Relaxed structures from a DFT study of Pd on W's site in WO3 (P21/c)

They can include metastable forms and reference structures, such as a clean host or a free molecule. Learned potentials proposed many of the starting structures, and made any amorphous part.

A periodic cell (O48PdW15, charge -2), relaxed in r2SCAN with forces of up to 0.35 eV/Å left:
64
Lattice="0 -10.3897 0 10.5708 0 0.0118 5.0934 -5.1948 7.7434" pbc="T T T"
O 4.032 -6.768 0.047
O 9.202 -6.774 0.045
O 6.585 -3.612 0.012
O 3.98 -1.654 0.04
O 9.253 -1.649 0.039
O 2.424 -10.647 1.637
O 7.7 -10.57 1.679
O 5.049 -10.183 1.682
O 10.293 -10.224 1.654
W 6.549 -9.148 1.666
O 2.422 -5.375 1.675
O 10.314 -4.988 1.696
W 1.262 -3.959 1.664
Pd 1.293 -9.099 1.823
O 7.693 -5.351 1.801
O 5.041 -4.979 1.807
W 6.56 -3.868 1.776
O 2.841 -7.962 2.139
O 10.694 -7.559 2.131
W 3.826 -11.696 2.181
W 9.293 -11.663 2.178
O 8.049 -7.986 2.198
O 5.479 -7.581 2.203
W 3.954 -6.547 2.213
W 9.203 -6.549 2.216
O 2.776 -2.823 2.211
O 8.068 -2.749 2.187
O 5.422 -2.361 2.186
O 10.746 -2.424 2.205
O 6.509 -9.435 3.838
O 11.804 -9.397 3.845
O 11.788 -4.259 3.849
O 3.868 -11.328 3.913
O 9.185 -11.341 3.917
O 3.853 -6.183 3.948
O 9.205 -6.187 3.951
O 6.513 -4.144 3.98
O 12.85 -12.771 5.536
W 6.459 -8.999 5.54
O 7.577 -7.581 5.542
W 11.743 -3.808 5.547
O 4.851 -13.199 5.597
O 10.18 -13.232 5.567
O 7.593 -12.727 5.612
W 11.741 -9.025 5.569
O 10.179 -8.055 5.602
O 4.895 -8.037 5.555
O 12.842 -7.583 5.613
W 6.446 -14.162 5.747
O 10.67 -10.627 6.031
O 13.252 -10.192 6.041
W 9.124 -11.609 6.067
W 14.432 -11.612 6.071
O 5.372 -10.603 6.07
O 7.985 -10.173 6.059
W 9.153 -6.415 6.077
W 14.412 -6.415 6.073
O 5.356 -5.436 6.063
O 10.674 -5.423 6.085
O 8 -5.021 6.059
O 13.258 -4.992 6.072
O 6.427 -13.974 7.653
O 11.694 -13.938 7.691
O 6.406 -8.755 7.688

A periodic cell (O48PdW15), relaxed in r2SCAN with forces of up to 0.32 eV/Å left:
64
Lattice="0 -10.3897 0 10.5708 0 0.0118 5.0934 -5.1948 7.7434" pbc="T T T"
O 4.121 -1.598 0.02
O 9.165 -1.599 0.046
O 9.394 -6.853 0.054
O 3.893 -6.786 0.092
O 2.044 -9.33 0.233
O 2.208 -10.52 1
O 7.709 -5.422 1.578
O 7.58 -10.567 1.717
O 10.22 -10.171 1.747
O 4.929 -10.102 1.711
W 6.493 -9.016 1.671
O 2.424 -5.254 1.749
O 5.05 -4.952 1.727
O 10.308 -4.991 1.737
W 6.643 -3.983 1.659
W 1.18 -3.825 1.658
Pd 11.839 -9.116 2.023
O 2.673 -2.562 2.008
O 8.068 -7.993 2.096
W 4.04 -11.723 2.16
W 9.142 -11.573 2.204
O 5.442 -7.519 2.155
W 9.272 -6.561 2.204
W 3.849 -6.459 2.239
O 8.007 -2.788 2.174
O 10.624 -2.394 2.16
O 2.802 -7.926 2.348
O 5.439 -2.386 2.277
O 10.748 -7.533 2.377
O 6.485 -9.341 3.81
O 6.544 -4.309 3.805
O 11.811 -4.091 3.815
O 9.082 -11.361 3.949
O 3.799 -11.349 3.875
O 9.069 -6.176 3.909
O 11.746 -9.601 3.958
O 3.907 -6.064 3.959
W 6.406 -8.968 5.528
O 4.882 -7.972 5.547
O 12.878 -7.619 5.523
W 6.582 -4.003 5.511
W 11.692 -3.756 5.533
O 4.952 -13.278 5.622
O 10.149 -13.185 5.565
O 12.872 -12.765 5.621
O 10.221 -8.057 5.554
O 7.599 -7.612 5.615
O 7.533 -12.863 5.686
W 11.886 -9.134 5.655
O 7.997 -5.093 5.936
O 5.345 -10.605 5.973
W 9.268 -6.565 6.018
O 10.665 -5.402 5.953
W 14.532 -11.767 6.067
W 9.07 -11.586 6.125
O 13.269 -10.251 6.128
O 7.894 -10.212 6.06
W 14.363 -6.374 6.089
O 5.349 -5.388 6.149
O 13.21 -4.981 6.058
O 10.588 -10.607 6.156
O 11.611 -13.946 7.68
O 6.297 -8.775 7.665
O 11.676 -8.714 7.689

A periodic cell (O48PdW15, charge +2), relaxed in r2SCAN with forces of up to 0.37 eV/Å left:
64
Lattice="0 -10.3897 0 10.5708 0 0.0118 5.0934 -5.1948 7.7434" pbc="T T T"
O 0.887 -8.791 0.132
O 3.827 -6.906 0.086
O 9.336 -6.82 0.097
O 3.978 -1.645 0.051
O 9.171 -1.642 0.065
O 10.534 -9.576 0.704
O 4.988 -5.038 1.526
O 2.532 -10.503 1.613
W 6.433 -3.982 1.621
O 8.014 -10.454 1.739
O 5.222 -10.274 1.686
W 6.613 -9.103 1.683
O 7.699 -5.349 1.664
O 10.321 -4.926 1.718
W 1.289 -3.921 1.666
O 2.421 -5.376 1.791
Pd 1.343 -9.009 2.016
O 10.771 -2.237 2.013
O 5.501 -7.595 2.096
W 3.883 -11.673 2.211
O 8.091 -7.914 2.231
O 2.754 -2.74 2.209
O 5.428 -2.45 2.171
W 3.933 -6.568 2.255
W 9.224 -6.463 2.265
O 8.026 -2.893 2.349
W 9.092 -1.517 2.253
O 10.755 -7.495 2.419
O 2.896 -7.996 2.546
O 6.52 -9.414 3.812
O 6.421 -4.356 3.761
O 11.72 -4.139 3.82
O 9.228 -11.449 3.947
O 3.879 -11.319 3.92
O 11.732 -9.615 3.898
O 4.053 -6.086 3.931
O 9.082 -6.035 3.962
W 6.419 -3.897 5.433
O 7.594 -12.919 5.546
W 6.497 -9.054 5.527
O 10.23 -7.969 5.545
O 12.917 -7.688 5.482
O 7.631 -7.639 5.546
W 11.775 -3.846 5.545
O 4.931 -13.225 5.567
O 12.93 -12.842 5.571
W 11.713 -9.028 5.59
O 4.936 -8.024 5.601
O 10.231 -13.2 5.669
O 5.32 -10.583 6.039
O 7.889 -10.314 6.004
O 13.188 -5.117 5.972
W 9.124 -11.691 6.132
W 14.412 -11.625 6.13
O 13.183 -10.282 6.135
W 14.43 -6.488 6.091
W 9.097 -6.404 6.103
O 5.319 -5.412 6.092
O 10.58 -5.358 6.082
O 10.549 -10.576 6.186
O 7.845 -5.047 6.161
O 11.808 -14.002 7.705
O 6.479 -8.827 7.684
O 11.71 -8.704 7.672

A periodic cell (O48PdW15, charge -3, atomic moments summing to 1 μB), relaxed in r2SCAN with forces of up to 0.16 eV/Å left:
64
Lattice="0 -10.3897 0 10.5708 0 0.0118 5.0934 -5.1948 7.7434" pbc="T T T"
O 9.285 -6.861 0.026
O 3.936 -6.849 0.022
O 3.971 -1.63 0.024
O 9.273 -1.636 0.024
O 6.59 -3.582 0.052
O 2.44 -10.651 1.62
O 10.279 -10.225 1.643
O 7.689 -10.589 1.679
O 5.043 -10.171 1.689
W 6.559 -9.155 1.658
O 2.407 -5.394 1.669
O 7.703 -5.384 1.722
O 5.022 -4.999 1.731
O 10.315 -4.984 1.685
W 1.276 -3.961 1.655
Pd 1.289 -9.081 1.842
W 6.565 -3.878 1.845
W 3.817 -11.684 2.186
W 9.306 -11.653 2.18
O 2.85 -7.961 2.195
O 8.059 -8.003 2.183
O 5.494 -7.577 2.176
O 10.695 -7.545 2.212
W 3.962 -6.549 2.201
W 9.205 -6.543 2.202
O 2.779 -2.835 2.207
O 8.082 -2.754 2.192
O 5.411 -2.366 2.177
O 10.755 -2.423 2.194
O 6.515 -9.429 3.829
O 11.792 -4.251 3.84
O 6.516 -4.2 3.848
O 3.82 -11.28 3.915
O 9.24 -11.305 3.92
O 3.879 -6.158 3.933
O 9.163 -6.159 3.932
O 11.812 -9.537 4.029
O 4.837 -13.184 5.443
O 7.605 -12.71 5.448
O 12.842 -12.756 5.541
W 6.461 -8.998 5.535
O 4.901 -8.038 5.545
O 7.574 -7.576 5.538
W 11.744 -3.804 5.543
O 10.185 -13.226 5.559
O 10.173 -8.028 5.597
O 12.862 -7.573 5.607
W 6.437 -14.111 5.691
W 11.734 -9.003 5.689
O 5.363 -5.426 6.018
O 8 -4.997 6.016
W 9.119 -11.611 6.061
W 14.432 -11.607 6.067
O 5.386 -10.609 6.052
O 7.979 -10.172 6.054
W 9.137 -6.393 6.059
W 14.423 -6.403 6.054
O 10.674 -5.412 6.065
O 13.264 -4.977 6.059
O 10.642 -10.627 6.157
O 13.274 -10.199 6.161
O 6.405 -13.896 7.473
O 11.698 -13.949 7.68
O 6.412 -8.755 7.678

A periodic cell (O48PdW15, charge -1, atomic moments summing to 0.8 μB), relaxed in r2SCAN with forces of up to 0.21 eV/Å left:
64
Lattice="0 -10.3897 0 10.5708 0 0.0118 5.0934 -5.1948 7.7434" pbc="T T T"
O 1.291 -8.67 0.024
O 3.967 -1.638 0.034
O 9.266 -1.627 0.041
O 4.038 -6.772 0.056
O 9.207 -6.777 0.051
O 2.415 -10.653 1.664
O 7.697 -10.572 1.691
O 5.032 -10.174 1.701
O 10.265 -10.197 1.714
W 6.543 -9.162 1.669
O 2.415 -5.393 1.695
O 7.682 -5.351 1.745
O 10.302 -4.977 1.708
W 1.264 -3.977 1.667
W 6.562 -3.861 1.671
O 5.038 -4.968 1.752
Pd 1.286 -9.084 1.887
O 8.066 -2.767 2.126
O 5.438 -2.367 2.121
W 3.824 -11.711 2.19
W 9.288 -11.676 2.195
O 2.863 -7.965 2.188
O 8.055 -7.981 2.202
O 5.499 -7.563 2.203
O 10.71 -7.524 2.189
W 3.976 -6.537 2.218
W 9.188 -6.545 2.221
O 2.785 -2.835 2.208
O 10.749 -2.412 2.207
O 6.504 -9.427 3.846
O 11.812 -9.414 3.842
O 3.889 -11.377 3.928
O 9.14 -11.404 3.941
O 6.514 -4.165 3.857
O 11.782 -4.247 3.857
O 3.904 -6.154 3.952
O 9.155 -6.158 3.952
W 6.455 -8.998 5.549
O 4.897 -13.239 5.645
O 10.175 -13.234 5.58
O 12.864 -12.783 5.551
W 11.753 -9.007 5.57
O 4.902 -8.023 5.567
O 10.189 -8.031 5.574
O 7.583 -7.59 5.554
O 12.863 -7.577 5.578
W 6.462 -3.839 5.571
W 11.736 -3.803 5.556
O 7.57 -12.793 5.675
O 10.665 -10.617 6.015
O 13.258 -10.194 6.025
W 9.138 -11.602 6.08
W 14.429 -11.613 6.082
O 5.368 -10.611 6.071
O 7.976 -10.198 6.06
W 9.149 -6.42 6.073
W 14.416 -6.405 6.08
O 5.38 -5.403 6.098
O 10.658 -5.419 6.084
O 7.966 -5.009 6.075
O 13.259 -5 6.075
O 11.689 -13.951 7.697
O 6.407 -8.77 7.694
O 11.68 -8.785 7.666

A periodic cell (O48PdW15, charge +1, atomic moments summing to 0.8 μB), relaxed in r2SCAN with forces of up to 0.34 eV/Å left:
64
Lattice="0 -10.3897 0 10.5708 0 0.0118 5.0934 -5.1948 7.7434" pbc="T T T"
O 9.218 -1.566 0.048
O 1.593 -9.121 0.135
O 9.547 -6.897 0.119
O 3.896 -6.809 0.074
O 4.216 -1.573 0.051
O 2.116 -10.171 0.687
O 7.752 -5.468 1.483
W 6.684 -4.021 1.625
O 7.526 -10.616 1.74
W 6.467 -9.012 1.711
O 2.468 -5.182 1.74
O 5.1 -4.993 1.694
W 1.165 -3.778 1.688
O 4.83 -10.149 1.817
O 10.174 -10.14 1.786
O 10.342 -5.015 1.846
O 2.666 -2.448 1.918
O 8.034 -8.01 2.04
Pd 11.738 -9.032 2.105
O 8.058 -2.833 2.132
W 9.094 -11.564 2.204
O 5.387 -7.569 2.165
W 9.235 -6.539 2.238
W 3.82 -6.425 2.22
O 10.628 -2.373 2.174
W 4.145 -11.816 2.263
O 2.721 -7.859 2.306
O 5.532 -2.488 2.365
O 10.667 -7.57 2.656
O 6.638 -4.398 3.735
O 6.52 -9.329 3.833
O 11.916 -4.003 3.823
O 9.054 -11.362 3.945
O 11.848 -9.645 3.931
O 8.928 -6.169 3.917
O 3.897 -6.056 3.941
O 3.833 -11.498 3.969
W 6.641 -4.013 5.427
O 10.177 -13.17 5.547
O 4.888 -7.973 5.533
O 12.896 -7.631 5.539
O 4.996 -13.298 5.612
O 7.567 -12.852 5.587
W 6.408 -8.972 5.556
O 10.251 -8.054 5.555
W 11.704 -3.76 5.551
W 11.937 -9.156 5.668
O 7.604 -7.609 5.7
O 12.893 -12.785 5.788
O 10.661 -5.405 5.866
O 5.357 -10.611 5.978
W 9.286 -6.593 6.048
O 8.012 -5.059 5.99
W 14.586 -11.822 6.121
W 9.078 -11.583 6.111
O 10.599 -10.599 6.128
O 13.291 -10.272 6.144
O 7.898 -10.211 6.088
W 14.393 -6.365 6.083
O 5.377 -5.386 6.079
O 13.214 -4.998 6.07
O 11.514 -14.037 7.712
O 6.229 -8.786 7.688
O 11.697 -8.722 7.666

A periodic cell (O120PdW39, charge -2), relaxed in r2SCAN with forces of up to 0.12 eV/Å left:
160
Lattice="5.0934 -10.3897 7.7434 -10.3788 -5.1948 -7.7494 5.4774 -10.3897 -7.7316" pbc="T T T"
Pd -3.629 -14.318 -13.653
O -1.048 -16.553 -11.575
O -3.702 -14.612 -11.64
O -6.294 -11.371 -11.549
O 0.005 -18.388 -9.892
O -2.596 -17.975 -9.941
W -3.744 -14.202 -9.918
W 1.535 -14.189 -9.941
O -5.272 -13.209 -9.876
O -0.003 -13.205 -9.904
O -2.609 -12.791 -9.889
W -1.055 -21.975 -9.393
O -2.228 -20.562 -9.426
W -1.066 -16.789 -9.405
O -4.804 -15.802 -9.411
O 0.462 -15.803 -9.435
O -2.215 -15.376 -9.431
W -6.35 -11.592 -9.403
W -1.066 -11.59 -9.397
O -4.816 -10.603 -9.418
O -7.502 -10.185 -9.426
O -2.215 -10.187 -9.44
O 1.523 -19.143 -7.771
O 1.508 -13.958 -7.795
O -3.783 -8.754 -7.798
O -1.151 -22.363 -7.682
O -1.14 -17.165 -7.69
O -3.777 -14.003 -7.699
O -6.416 -12.006 -7.694
O -1.16 -11.984 -7.687
O 4.12 -12.045 -7.693
O -6.398 -6.852 -7.702
W 1.456 -19.556 -6.061
O 5.2 -15.373 -6.055
W 1.501 -14.284 -6.065
O -5.382 -10.173 -6.068
O 5.142 -10.199 -6.12
O -0.091 -10.139 -6.058
W 1.445 -9.159 -6.068
W -3.905 -9.093 -6.072
O -7.981 -5.493 -6.097
O -5.347 -4.991 -6.062
O 2.609 -20.968 -6.034
O -0.071 -20.555 -6.041
O 2.606 -15.755 -6.031
O -0.05 -15.357 -6.01
W -3.843 -14.352 -5.963
O 2.577 -10.568 -6.02
O -2.687 -10.513 -6.001
O -2.668 -15.738 -5.934
O 3.036 -23.593 -5.586
O 0.349 -23.144 -5.578
O -2.301 -18.321 -5.557
O 0.384 -17.965 -5.564
O 2.938 -13.138 -5.579
O 0.314 -12.749 -5.593
O -4.929 -7.573 -5.592
O 0.364 -7.554 -5.558
W -6.577 -6.528 -5.569
W -1.147 -22.16 -5.529
O 2.971 -18.366 -5.533
W -1.117 -16.914 -5.513
W 4.109 -16.942 -5.521
O -2.353 -13.117 -5.49
O -4.943 -12.752 -5.522
O 5.649 -12.8 -5.54
W -6.465 -11.751 -5.524
W -1.204 -11.711 -5.517
W 4.204 -11.671 -5.55
O -7.582 -8.065 -5.531
O 2.95 -7.955 -5.548
O -2.321 -7.939 -5.538
W -1.16 -6.553 -5.52
O 1.412 -19.804 -3.91
O 1.407 -14.576 -3.895
O 6.67 -14.629 -3.895
O -3.903 -9.396 -3.899
O 1.393 -9.387 -3.911
O -3.891 -4.219 -3.92
O 4.061 -21.776 -3.808
O -1.154 -16.566 -3.79
O 4.078 -16.545 -3.807
O -3.886 -14.55 -3.771
O 4.111 -11.36 -3.814
O -6.527 -11.315 -3.822
O -1.183 -11.313 -3.801
O -1.198 -6.14 -3.807
W 1.352 -19.385 -2.199
W 6.641 -19.377 -2.182
O -0.178 -18.408 -2.187
O 5.098 -18.391 -2.155
O -2.78 -17.972 -2.183
O 2.501 -17.977 -2.179
O 7.775 -17.964 -2.166
W 1.35 -14.181 -2.188
W 6.645 -14.198 -2.191
O -5.499 -13.151 -2.159
O -0.176 -13.184 -2.161
O 2.509 -12.779 -2.163
W -3.93 -8.98 -2.198
W 1.348 -8.998 -2.199
O -0.177 -7.99 -2.166
O -2.785 -7.574 -2.197
O 2.507 -7.592 -2.169
W 1.358 -3.788 -2.194
O -0.186 -2.816 -2.17
O -2.802 -2.402 -2.207
O 5.104 -13.201 -2.147
O -2.761 -12.727 -2.149
W -3.937 -14.134 -1.997
O 5.553 -20.986 -1.667
O 8.146 -20.581 -1.674
W -1.239 -16.78 -1.66
O -5.037 -15.812 -1.668
O 0.302 -15.797 -1.659
O 5.558 -15.792 -1.654
O -2.366 -15.389 -1.68
O 2.883 -15.378 -1.682
W -1.259 -11.576 -1.662
W 4.037 -11.597 -1.655
O -5.013 -10.579 -1.667
O 0.298 -10.585 -1.68
O -2.391 -10.152 -1.678
O 2.892 -10.184 -1.706
W -1.252 -6.386 -1.661
O 0.277 -5.394 -1.661
O -2.413 -4.989 -1.69
W 4.03 -16.785 -1.647
O -3.955 -13.972 -0.098
O 6.61 -19.143 -0.038
O 1.317 -13.947 -0.038
O 6.619 -13.935 -0.033
O 1.321 -8.765 -0.033
O -1.336 -6.81 0.043
O 1.325 -3.552 -0.035
O 3.959 -17.192 0.061
O -1.286 -11.966 0.054
O 3.97 -11.973 0.062
O 2.435 -15.744 1.696
O 7.712 -15.739 1.721
O 5.041 -15.346 1.701
W 1.241 -14.366 1.672
W 6.566 -14.336 1.68
O 2.407 -10.568 1.712
O -0.272 -10.166 1.717
W 1.251 -9.161 1.68
O 2.379 -5.419 1.675
W 1.256 -3.978 1.671
O 5.007 -10.158 1.783
O 2.789 -13.172 2.195
O 0.207 -12.757 2.182
O 5.464 -12.751 2.198
W -1.354 -11.785 2.202
W 3.926 -11.766 2.233
O 2.771 -7.978 2.212
O 0.162 -7.566 2.17
O 6.509 -14.587 3.843
O 1.209 -9.396 3.84
O 3.856 -11.375 3.945
W 3.836 -11.594 6.083

A periodic cell (O120PdW39), relaxed in r2SCAN:
160
Lattice="5.0934 -10.3897 7.7434 -10.3788 -5.1948 -7.7494 5.4774 -10.3897 -7.7316" pbc="T T T"
Pd -3.657 -14.334 -13.486
O -1.077 -16.478 -11.657
O -3.832 -14.742 -11.549
O -6.387 -11.346 -11.516
O 0.036 -18.397 -9.98
W 1.572 -14.224 -9.965
O -2.582 -12.819 -9.955
O -2.554 -18.002 -9.933
W -3.763 -14.193 -9.875
O -5.276 -13.188 -9.868
O 0.032 -13.215 -9.922
O 0.481 -15.81 -9.486
W -1.04 -22.013 -9.356
O -2.2 -20.619 -9.43
W -1.057 -16.79 -9.441
O -2.21 -15.4 -9.423
W -6.362 -11.586 -9.386
W -1.026 -11.639 -9.397
O -4.824 -10.607 -9.432
O 0.475 -10.614 -9.392
O -7.523 -10.195 -9.395
O -2.216 -10.237 -9.4
O -4.821 -15.8 -9.309
O 1.503 -19.208 -7.79
O 1.542 -13.966 -7.806
O -3.737 -13.926 -7.789
O -3.784 -8.775 -7.774
O -1.072 -17.194 -7.734
O -1.107 -12.052 -7.691
O 4.149 -12.058 -7.689
O -6.408 -11.974 -7.671
O -6.331 -6.802 -7.739
O -1.105 -22.372 -7.636
O -8.183 -5.356 -6.736
W 1.461 -19.6 -6.075
O 2.641 -15.798 -6.074
W -3.817 -14.368 -6.087
W 1.567 -14.328 -6.085
O -2.661 -10.607 -6.088
O 5.104 -10.157 -6.112
W -3.777 -9.211 -6.068
W 1.446 -9.187 -6.05
O 2.606 -21.022 -6.038
O -0.075 -20.567 -6
O -2.657 -15.751 -6.045
O -0.027 -15.374 -6.044
O 5.245 -15.394 -6.022
O 2.563 -10.606 -6.028
O -5.329 -10.167 -5.996
O -0.102 -10.179 -6.01
O -7.661 -7.801 -5.688
O 2.998 -18.407 -5.571
O -2.288 -18.334 -5.627
O 0.412 -17.992 -5.589
W -1.072 -16.932 -5.578
O 2.958 -13.16 -5.581
O -4.913 -12.774 -5.59
O -2.32 -7.957 -5.582
W -6.34 -6.553 -5.617
W -1.161 -22.174 -5.479
W 4.133 -16.991 -5.528
O -2.321 -13.18 -5.541
O 0.365 -12.795 -5.547
O 5.626 -12.793 -5.525
W -6.435 -11.775 -5.515
W -1.132 -11.799 -5.505
W 4.201 -11.658 -5.523
O 2.95 -7.988 -5.541
O -4.905 -7.573 -5.495
O 0.354 -7.583 -5.54
W -1.138 -6.548 -5.537
O 3.031 -23.627 -5.392
O 0.356 -23.106 -5.399
O 1.467 -19.826 -3.907
O -1.136 -16.607 -3.853
O -3.938 -14.593 -3.936
O 1.439 -14.62 -3.927
O 6.744 -14.582 -3.915
O -3.813 -9.436 -3.918
O 1.411 -9.422 -3.891
O -3.875 -4.235 -3.943
O 4.103 -21.727 -3.785
O 4.064 -16.588 -3.817
O -6.452 -11.447 -3.783
O -1.239 -11.415 -3.793
O 4.116 -11.341 -3.793
O -1.229 -6.174 -3.823
W 1.409 -19.438 -2.197
W 6.655 -19.407 -2.177
O -0.144 -18.434 -2.204
O 5.135 -18.402 -2.163
O -2.752 -18.017 -2.187
O 2.534 -18.017 -2.157
W -3.913 -14.308 -2.219
W 1.379 -14.192 -2.229
W 6.659 -14.201 -2.202
O -0.163 -13.223 -2.181
O 5.139 -13.197 -2.171
O 2.533 -12.8 -2.212
W -3.924 -9.016 -2.212
W 1.356 -9.021 -2.18
O -0.18 -8.024 -2.177
O -2.764 -7.627 -2.16
W 1.366 -3.803 -2.216
O -0.175 -2.82 -2.2
O -2.759 -2.421 -2.224
O 7.837 -18.03 -2.133
O 2.5 -7.617 -2.136
O -5.392 -13.268 -1.969
O -2.778 -12.894 -2.041
O -2.357 -15.473 -1.856
O 8.172 -20.619 -1.661
W -1.163 -16.846 -1.728
W 4.051 -16.793 -1.661
O 0.327 -15.813 -1.708
O 5.581 -15.804 -1.711
O 2.895 -15.399 -1.686
O -4.999 -10.62 -1.689
O 0.265 -10.627 -1.672
O -2.414 -10.248 -1.673
O 2.873 -10.219 -1.667
W -1.231 -6.423 -1.666
O 0.281 -5.422 -1.716
O -2.407 -5.023 -1.702
O -4.976 -15.841 -1.634
W -1.253 -11.635 -1.623
W 4.044 -11.609 -1.637
O 6.612 -13.974 -0.055
O 1.349 -13.93 -0.06
O 1.276 -3.588 -0.059
O 6.59 -19.175 -0.019
O 1.298 -8.793 -0.033
O -1.277 -6.818 0.046
O 4.005 -17.188 0.051
O 3.942 -12.054 0.06
O -1.292 -12.03 0.09
O -3.216 -14.58 0.223
O -0.305 -15.32 1.615
W 1.279 -14.331 1.646
O 2.402 -15.758 1.676
O 7.699 -15.767 1.698
O 5.029 -15.353 1.718
W 6.588 -14.348 1.666
O 2.434 -10.569 1.71
O -0.266 -10.191 1.718
O 5.035 -10.183 1.657
W 1.244 -9.194 1.679
O 2.476 -5.301 1.735
W 1.254 -3.956 1.659
O 2.789 -13.173 2.203
O 0.204 -12.768 2.189
O 5.473 -12.764 2.183
W -1.366 -11.814 2.247
W 3.954 -11.765 2.216
O 2.77 -7.954 2.183
O 0.189 -7.593 2.195
O 6.537 -14.593 3.819
O 1.236 -9.419 3.845
O 3.919 -11.345 3.922
W 3.841 -11.636 6.093

A periodic cell (O120PdW39, charge -3, atomic moments summing to 1 μB), relaxed in r2SCAN with forces of up to 0.12 eV/Å left:
160
Lattice="5.0934 -10.3897 7.7434 -10.3788 -5.1948 -7.7494 5.4774 -10.3897 -7.7316" pbc="T T T"
Pd -3.617 -14.293 -13.56
O -1.053 -16.558 -11.536
O -6.344 -11.341 -11.531
O -3.679 -14.706 -11.39
O 0.009 -18.4 -9.906
O -2.593 -17.971 -9.909
W 1.532 -14.18 -9.925
O -0.001 -13.196 -9.885
O -5.295 -13.184 -9.83
O -2.595 -12.758 -9.835
W -3.748 -14.167 -9.726
W -1.064 -21.977 -9.402
O -2.229 -20.566 -9.396
W -1.059 -16.781 -9.377
O 0.479 -15.806 -9.424
W -6.356 -11.586 -9.385
W -1.07 -11.577 -9.382
O -4.826 -10.589 -9.404
O -7.516 -10.173 -9.401
O -2.208 -10.165 -9.417
O -4.84 -15.805 -9.269
O -2.189 -15.381 -9.286
O 1.514 -19.157 -7.768
O 1.513 -13.958 -7.784
O -3.787 -8.744 -7.79
O -1.105 -22.4 -7.695
O -1.072 -17.238 -7.676
O -6.434 -11.986 -7.673
O -1.13 -11.963 -7.669
O 4.159 -11.998 -7.69
O -6.42 -6.816 -7.702
O -3.777 -13.962 -7.625
W 1.451 -19.566 -6.057
O -5.377 -10.166 -6.06
O -0.083 -10.13 -6.05
W 1.449 -9.161 -6.062
W -3.906 -9.079 -6.061
O 2.602 -20.98 -6.024
O -0.083 -20.554 -6.035
O -2.664 -15.793 -5.997
O 2.594 -15.767 -6.019
O -0.058 -15.371 -6.006
O 5.191 -15.368 -6.025
W 1.516 -14.255 -6.046
O 2.571 -10.588 -6.011
O -2.684 -10.518 -5.998
O 5.153 -10.193 -6.031
O -7.962 -5.473 -6.041
O -5.342 -4.995 -6.034
W -3.849 -14.423 -5.844
O -2.296 -18.349 -5.563
O 2.951 -13.159 -5.583
O 0.33 -12.748 -5.585
O -4.926 -7.574 -5.587
O 0.372 -7.554 -5.552
O 3.053 -23.575 -5.505
O 0.343 -23.127 -5.485
W -1.149 -22.16 -5.503
O 2.975 -18.381 -5.536
O 0.4 -17.979 -5.533
W -1.092 -16.911 -5.528
W 4.092 -16.94 -5.516
O -2.323 -13.128 -5.489
O 5.643 -12.795 -5.523
O -4.959 -12.747 -5.502
W -6.456 -11.754 -5.519
W -1.219 -11.714 -5.518
W 4.217 -11.639 -5.522
O -7.584 -8.057 -5.527
O 2.962 -7.97 -5.542
O -2.311 -7.936 -5.549
W -6.588 -6.514 -5.54
W -1.148 -6.541 -5.518
O 1.413 -19.808 -3.894
O -3.88 -14.583 -3.918
O 1.399 -14.585 -3.898
O 6.686 -14.613 -3.88
O -3.886 -9.392 -3.905
O 1.397 -9.387 -3.897
O -3.895 -4.201 -3.905
O 4.099 -21.739 -3.791
O -1.173 -16.574 -3.803
O 4.064 -16.555 -3.797
O 4.098 -11.365 -3.776
O -6.553 -11.283 -3.821
O -1.169 -11.293 -3.804
O -1.202 -6.152 -3.799
O -5.516 -13.15 -2.274
O -2.759 -12.717 -2.275
W 1.344 -19.379 -2.187
W 6.635 -19.382 -2.177
O -0.186 -18.402 -2.178
O -2.793 -17.972 -2.173
O 2.493 -17.969 -2.169
O 7.765 -17.959 -2.162
W 1.343 -14.183 -2.189
W 6.64 -14.184 -2.175
O -0.188 -13.193 -2.161
O 2.49 -12.786 -2.171
W -3.938 -8.987 -2.198
W 1.348 -8.993 -2.184
O -0.189 -8 -2.155
O -2.789 -7.577 -2.179
O 2.489 -7.578 -2.155
W 1.354 -3.793 -2.185
O -0.195 -2.819 -2.173
O -2.799 -2.394 -2.182
O 5.093 -18.392 -2.143
O 5.101 -13.196 -2.143
W -3.948 -14.083 -1.997
O 5.569 -20.981 -1.656
O 8.158 -20.57 -1.685
W -1.256 -16.77 -1.666
O -5.024 -15.801 -1.74
O 0.293 -15.803 -1.667
O 5.557 -15.791 -1.664
O -2.379 -15.378 -1.74
O 2.88 -15.378 -1.679
W -1.261 -11.579 -1.671
O -5.012 -10.59 -1.683
O 0.284 -10.588 -1.663
O -2.402 -10.163 -1.676
O 2.869 -10.188 -1.681
W -1.259 -6.39 -1.656
O 0.273 -5.402 -1.664
O -2.407 -4.984 -1.689
W 4.027 -16.783 -1.646
W 4.028 -11.593 -1.628
O -3.959 -13.915 -0.233
O 6.619 -19.143 -0.033
O 1.312 -13.966 -0.039
O 6.601 -13.936 -0.03
O -1.333 -11.995 0.039
O 1.319 -8.749 -0.031
O 1.296 -3.548 -0.031
O 3.967 -17.179 0.066
O 3.901 -12.041 0.074
O -1.336 -6.798 0.053
O 7.7 -15.762 1.691
O 2.432 -15.745 1.711
O 5.043 -15.344 1.726
W 1.242 -14.362 1.677
W 6.589 -14.332 1.687
O 2.388 -10.568 1.719
O -0.281 -10.151 1.693
O 4.979 -10.19 1.725
W 1.245 -9.153 1.682
O 2.37 -5.4 1.675
W 1.25 -3.974 1.679
O 2.775 -13.186 2.217
O 5.454 -12.762 2.205
O 0.215 -12.744 2.164
W -1.348 -11.774 2.223
W 3.918 -11.777 2.222
O 2.759 -7.967 2.219
O 0.154 -7.559 2.175
O 1.196 -9.39 3.841
O 6.517 -14.595 3.851
O 3.848 -11.369 3.931
W 3.849 -11.584 6.074
